GGA-PBE run on C2 Si1 Zr1 [P6_3mc], using the TiSiC2 cell parameters finished: average nearest-neighbor distance ⟨d_NN⟩ = 1.902 angstrom, average distance from the Zr site to its 4 nearest neighbors = 2.076 angstrom
GFN1-xTB (tight binding) run on ordered Al0.5Ga0.5P0.625As0.375 [Cm] finished: elastic Debye temperature θ_D = 366.6 K
rigid-ion Morse (force field) run on cubic SrTiO3 finished: modulus of rigidity (Hill average) = 96.33 GPa, E_VRH = 242.8 GPa, elastic constant C11 = 255.1 GPa, elastic constant C12 = 125.9 GPa, elastic constant C44 = 125.9 GPa, ν (Hill average) = 0.261; vs experiment: shear modulus = 117 GPa (perovskite, isotropic aggregate value), Young's modulus = 267 GPa, C11 = 318.1 GPa (single crystal, 293 K, ultrasonic), C12 = 100.64 GPa (cubic, single crystal, 298 K), C44 = 121.5 GPa (single crystal, 300 K), Poisson's ratio = 0.23
PBE0@PBE run on ZrAsBr, sheet finished: calculated minimum vertical band gap = 3.199 eV
GGA-PBE run on Mo1 N1 [P6_3/mmc], biaxially strained by -2% in the (0001) plane finished: density of states within about 0.2 eV of the Fermi energy = 0.384 states/eV per atom, energy difference ΔE with respect to the unstrained lattice = 19.37 meV atom⁻¹, average of the two in-plane principal stresses (tension taken as positive) = -15.48 GPa
CHGNet 0.3.0 (machine-learned potential) run on BaMnWHfO6 [F-43m] finished: lowest q = 0 optical phonon frequency ν_opt (minus sign if imaginary) = -335.2 1/cm
revPBE run on Bi1 Sb5 Te9, nanosheet, uniaxial strain of +1% in the sheet plane, transverse to the shortest primitive vector finished: calculated electronic band gap = 0.67 eV
WC run on ordered Cd0.2Hg0.2Zn0.6S [R3m], biaxially strained by +1.6% in the (0001) plane, cell otherwise fixed finished: calculated minimum vertical band gap = 0.786 eV
GGA-PBE run on wurtzite CuI [P63mc] finished: lowest q = 0 optical phonon frequency ν_opt (minus sign if imaginary) = 41.31 1/cm
WC run on Mg1 Sb2 Si1 [Pna2_1] finished: calculated minimum vertical band gap = 0.835 eV
GGA-PBEsol run on fcc Co finished: elastic Debye temperature θ_D = 538.7 K; vs experiment: Debye temperature = 410 K (cubic)
GGA-PBEsol run on C3 Ga2 Hg3 In1 [P-62m] finished: cell volume per atom = 17.4 Å3/atom
r²SCAN run on Co9 Mo1 [P-6m2], biaxially strained by +1.6% in the (0001) plane finished: density of states within about 0.2 eV of the Fermi energy = 0.900 states/eV per atom, spin polarization near E_F = -56.54 %, highest spin moment of any atom = 1.944 Bohr magnetons, energy difference ΔE with respect to the unstrained lattice = 7.721 meV atom⁻¹, average of the two in-plane principal stresses (tension taken as positive) = 6.683 GPa
GGA-PBEsol run on ordered Cd0.5Zn0.5S [P3m1] finished: effective mass of electrons = 0.14 m_e
WC run on Fe1 Ru1 S4 [P2/m] finished: lowest q = 0 optical phonon frequency ν_opt (minus sign if imaginary) = 180.4 1/cm
GGA-PBE run on Cs2 Te1 [Fm-3m] finished: modulus of rigidity (Hill average) = 5.32 GPa, E_VRH = 13.57 GPa, elastic constant C11 = 16.52 GPa, elastic constant C12 = 6.77 GPa, elastic constant C44 = 5.65 GPa
GGA-PBEsol run on half-Heusler TiPtGe [F-43m] finished: formation energy per atom = -0.90 eV atom⁻¹
CHGNet 0.3.0 (machine-learned potential) run on SrZn2Sb2 [P-3m1] finished: cell volume per atom = 28.0 Å3/atom; vs experiment: volume = 27.06 Å³/atom (diffraction)
r²SCAN run on Ga2AlN3 [I-4m2] finished: cell volume per atom = 11.3 Å3/atom
r2SCAN+rVV10 run on Mo1 Se1 Te1 [P-6m2], biaxially strained by +1.5% in the (0001) plane, cell otherwise fixed finished: calculated electronic band gap = 0.48 eV
GGA-PBEsol run on NbSiO4 [P2] (remark: doubtful) finished: density of states within about 0.4 eV of the Fermi energy = 0.356 states/eV per atom
GGA-PBE run on Ag1 F4 Sc1 [R-3m] (remark: doubtful) finished: hole eff. mass (directional harmonic avg.) = 5.136 m_e
GGA-PBE run on Zn3InGaO6 [R3m], +3% uniaxial strain along [0001] finished: average Poisson strain = -0.844 %
revPBE run on Fe1 I1 P1 [Pmn2_1] (remark: doubtful: the gap is so narrow that the bands may be inverted) finished: effective mass of electrons = 1.64 m_e
GGA-PBE run on Pd1 Se1 [F-43m] finished: density of states within about 0.2 eV of the Fermi energy = 0.941 states/eV per atom, average Fermi velocity = 6.014 10⁵ m/s, ΔE (vs. P42/m phase) = 222.3 meV atom⁻¹
r2SCAN+D3(BJ) run on ordered In0.75Al0.25N [Pm] finished: effective mass of electrons = 0.11 m_e
GGA-PBEsol run on ordered PbS0.375Se0.625 [Pm] (remark: doubtful: the cells may differ in a second way, such as a distortion that only some of them made, so their differences needn't come from the stated change) finished: calculated electronic band gap = 0.16 eV
GGA-PBE run on K1 Na2 S3 [Amm2] finished: effective mass of electrons = 0.50 m_e
GGA-PBEsol run on ordered CdSe0.25S0.75 [Pm-3m] finished: cell volume per atom = 20.3 Å3/atom
PET-MAD-S 1.6+D3(BJ) (machine-learned potential) run on Au3 K1 S2 [C2/m], biaxially strained by -0.75% in the (001) plane (remark: doubtful: it relaxed to a cell whose proportions differ from the given one's by over 8%) finished: energy difference ΔE with respect to the unstrained lattice = 0.309 meV atom⁻¹, average of the two in-plane principal stresses (tension taken as positive) = -0.224 GPa
PET-OMat-S (machine-learned potential) run on Al1 In4 N3 Sb2 [Cm] (remark: doubtful: it relaxed to a cell whose proportions differ from the given one's by over 8%) finished: formation energy per atom = -0.08 eV atom⁻¹
GGA-PBEsol run on As1 Ga1 In3 N3 [Amm2] finished: a-axis length = 3.646 angstrom, lattice constant b = 7.238 angstrom, lattice parameter c = 10.33 angstrom, density = 6.469 g cm⁻³, average nearest-neighbor distance ⟨d_NN⟩ = 2.122 angstrom, d_min(In–first shell) = 2.183 angstrom